DFT results

1. ilmenite-type CoTiO3: AM05 lattice constant a 4.985 angstrom, lattice parameter c 13.831 angstrom [expt.: a = 5.052, c = 13.939 Å (diffraction)]
2. Pb3Bi(PO4)3 in Cc: optB88-vdW lattice constant a 10.451 angstrom, b 14.747 angstrom, lattice parameter c 9.043 angstrom, ∠(a, c) 125.19 °
3. matlockite-type BaClF: r2SCAN+D3 calculated energy gap 5.9 eV
4. beta-HfB2O5: BEEF-vdW average volume per atom 9 Å³ per atom